Experimentally, Ga0.4Al0.6N (alloy, wurtzite, P63mc) has a band gap of 4.72 eV (film, 295 K, optical transmission). At the HSE06 hybrid DFT level, monoclinic ordered Ga0.4Al0.6N in C2/m, #12 shows a calculated largest energy gap near the Fermi level of 3.948 eV and a calculated energy gap between occupied and unoccupied states of 3.948 eV.

Experimentally, bulk GdNbO4 (monoclinic fergusonite, C2/c) has a band gap of 4.93 eV (powder, UV-vis diffuse reflectance). According to HSEsol, the (110) face of monoclinic GdNbO4 (thickness t = 9.6 Å) has a calculated electronic band gap of 4.9 eV.

At the HSE06 hybrid DFT level, the (11-20) surface of FeCo6Pd in P3m1 (3.8 Å film) (remark: doubtful: the run may have ended in a false, metastable or unconverged electronic or spin state) shows a work function Φ of 4.2 eV.

As measured, bulk VB (Cmcm) has a band gap of 0 eV (metallic, no gap). At the HSE06 hybrid DFT level, the (100) face of CrB-type VB (thickness t = 6.0 Å) shows a calculated electronic band gap of 0.0 eV.

At the DFT-LDA level, a thin (11-20)-oriented layer of Rb2K2BeAs2 (~8 Å thick, indexed on the ordered crystal's axes, outermost Be replaced by Zn) shows a calculated electronic band gap of 0.0 eV.

At the DFT (PBEsol) level, the (11-20) face of rhombohedral HgGaSbTe in R3m, #160 (thickness t = 8.9 Å) shows an electron affinity of 4.1 eV.

According to r2SCAN meta-GGA, orthorhombic ScPt2Si in Cmcm, #63 has an enthalpy of formation of -1.2 eV/atom.

At the AM05 level, SnGe4Si in Cm (remark: doubtful: it includes the strain energy of another functional's geometry) shows an enthalpy of formation of 0.0 eV/atom.

According to PBEsol+DMFT, a neutral Se vacancy in AgMnSe2 in P-3m1 (36-atom cell) has a highest long-lived on-site d-electron moment in the paramagnetic (PM) phase of 4.208 μ_B and a highest instantaneous on-site magnetic moment of the d electrons of 4.289 μ_B.

At the optB88-vdW level, V_Pd^0 (next to 4 Ga, 2 Mg and 6 Pd) in tetragonal MgPd5Ga2 in I4/mmm, #139 (simulation box of 32 atoms) shows a near-Fermi-level density of states (DOS, window half-width ≈ 0.4 eV) of 0.286 states/eV per atom.

At the DFT (PBEsol) level, a neutral Sc interstitial in Sc5Sb4Bi in Immm (30-atom cell, from the pure elements) shows a formation energy of 2.5 eV.

According to DFT (PBEsol), trigonal ordered Hf0.75Zr0.25Re2 in P3m1, #156 has a mean atomic volume of 17 Å³/atom.

At the DFT (PBEsol) level, the (11-20) face of rhombohedral Co3Ag2Cu2 in R3m, #160 (thickness t = 6.5 Å) shows a surface formation energy of 1.6 J m⁻².

According to rVV10, a free-standing 2D crystal of monoclinic In5GaSe3S3 in Cm, #8 (number of layers: 1) (remark: doubtful) has a harmonic mean of the directional hole effective masses of 2.870 m_0.

At the HSE06 hybrid DFT level, a (010) film of SiS2 (about 12 Å thick, with O for the outermost S) shows an ionization potential of 7.7 eV.

At the DFT (PBEsol) level, a neutral Al vacancy (site 3 of 3) in Y2NiAl8 in P4/mmm (33-atom cell) shows a near-Fermi-level density of states (DOS, window half-width ≈ 0.4 eV) of 0.318 states/eV per atom.

At the PET-MAD-S 1.6 (machine-learned potential) level, tetragonal Ta4GaB in P4/mcc, #124 shows a bulk modulus of 149 GPa.

At the DFT (PBEsol) level, the (110) face of cubic NbCoNiAl in F-43m, #216 (thickness t = 4.2 Å) shows a near-Fermi-level density of states (DOS, window half-width ≈ 0.2 eV) of 1.125 states/eV per atom, a spin polarization near the Fermi level of -3.00 % and a highest spin moment of any atom of 0.145 μ_B.

At the DFT-LDA level, a neutral Si interstitial in Hf4SiN3 in P63/mmc (48-atom cell, from the pure elements) (remark: doubtful: it includes the strain energy of another functional's geometry) shows a formation energy of 0.6 eV.

According to r2SCAN0, V_S^0 (2-fold site) in monoclinic Ge2TeS2 in Cc, #9 (simulation box of 30 atoms) has a calculated largest energy gap near the Fermi level of 2.617 eV and a calculated energy gap between occupied and unoccupied states of 2.617 eV.

According to HSE06 hybrid DFT, the (100) face of tetragonal SrNi2Ga2 in P4/nmm, #129 (thickness t = 4.2 Å) (remark: doubtful: it includes the strain energy of another functional's geometry) has a surface formation energy of 0.8 J m⁻².

At the rVV10 level, a vanadium-on-Ge substitution in trigonal Ge2As2Te5 in P-3m1, #164 (sublattice concentration 1/8) shows a substitutional energy of 0.2 eV.

According to PET-OMat-S (machine-learned potential), the (001) face of monoclinic PdAu3In2 in C2/m, #12 (thickness t = 8.9 Å) has a surface formation energy of 0.6 J m⁻².

At the DFT-LDA level, Te substituting for I in RbSr2O6I in R-3 (1 in 4) shows a calculated largest energy gap near the Fermi level of 2.529 eV and a calculated energy gap between occupied and unoccupied states of 0.000 eV.

According to r2SCAN meta-GGA, the (110) face of monoclinic RuOsTe4 in P2/m, #10 (thickness t = 6.4 Å) has an average nearest-neighbour interatomic distance of 2.559 Å, a vertical distance between the film's topmost and bottommost nuclei of 4.460 Å and a separation of the closest pair of atoms of 2.527 Å.

At the DFT-LDA level, a free-standing 2D crystal of SnBiSbTe4 shows an electron affinity of 4.5 eV.

In experiments on bulk FeAs (Pnma), the band gap is 0 eV (metallic, no gap). According to HSEsol, the (001) surface of MnP-type FeAs in Pnma (5.9 Å film) (remark: not the ground state) has a calculated electronic band gap of 0.0 eV.

According to r2SCAN+rVV10, the (10-10) face of hexagonal Sc3RhAl3Si2 in P-62m, #189 (thickness t = 5.7 Å) has a surface formation energy of 1.8 J m⁻².

According to HSE06 hybrid DFT, the (001) surface of Ta5Mo2 in C2/m (21.5 Å film) has a near-Fermi-level density of states (DOS, window half-width ≈ 0.2 eV) of 0.651 states/eV per atom.

At the r2SCAN meta-GGA level, Ga substituting for Au (4-fold site) in Ba2PdAu3Zn4 in P-4m2 (1 in 12) shows a near-Fermi-level density of states (DOS, window half-width ≈ 0.4 eV) of 0.457 states/eV per atom.

At the r2SCAN meta-GGA level, V_Ag^0 in monoclinic La2NiAg in P21/m, #11 (32-atom supercell, referenced to the pure elements) shows a formation energy of 0.8 eV.

At the r2SCAN meta-GGA level, rhombohedral Ba4HfSnRu2O12 in R-3m, #166 shows a near-Fermi-level density of states (DOS, window half-width ≈ 0.4 eV) of 0.180 states/eV per atom, a spin polarization near the Fermi level of -96.45 %, a highest spin moment of any atom of 1.447 μ_B and an alloy formation enthalpy from the R-3m parent compounds Ba4HfRu3O12 and Ba4HfSn3O12 of 43.02 meV per atom.